Q: What does r2SCAN give for Ta$_2$N (space group No. 162) (-1.5% biaxial strain in the (0001) plane) (remark: doubtful)?
A: The E(ε) − E(0) is 9.089 meV atom⁻¹.

Task: estimate the HSE06 result for Ta2Mo5 (space group C2/m).
Answer: computed band gap 0.00 eV

Q: What does MACE-MPA-0 (machine-learned potential) give for Ta4Fe2NiPdSn4 (space group I-4)?
A: The G$_{Hill}$ is 60.04 GPa, the polycrystalline Young's modulus (Hill) is 162.8 GPa, the elastic tensor component C$_{11}$ is 280.0 GPa, the elastic tensor component C$_{12}$ is 142.7 GPa, the elastic tensor component C$_{13}$ is 138.2 GPa and the elastic tensor component C$_{33}$ is 291.1 GPa.

Task: estimate the AM05 result for Zr$_3$MgO (space group No. 63).
Answer: computed band gap 0.00 eV

Q: What does HSE06@PBE give for PbSb2O6 (space group P-31m) (at 5 GPa)?
A: The computed band gap is 3.12 eV.
Experimentally, PbSb2O6 (P-31m) has an optical gap of 3.54 eV (taking the edge as indirect, at an unstated temperature, by diffuse reflectance, on a powder).

Q: What does HSE06 give for HgSn$_2$CdSe$_4$ (space group No. 10) (on the lattice of MgSn2HgSe4)?
A: The computed band gap is 0.00 eV.

Q: What does PBEsol give for NbAl$_3$O$_7$ (space group No. 62)?
A: The formation energy per atom is -2.69 eV atom⁻¹.

Q: What does r2SCAN+D3(BJ) give for C$_{13}$H$_{16}$Ru (space group No. 2) (at 8 GPa)?
A: The maximum first-shell bond length around ruthenium is 2.221 Å and the ΔV/V is -21.54 %.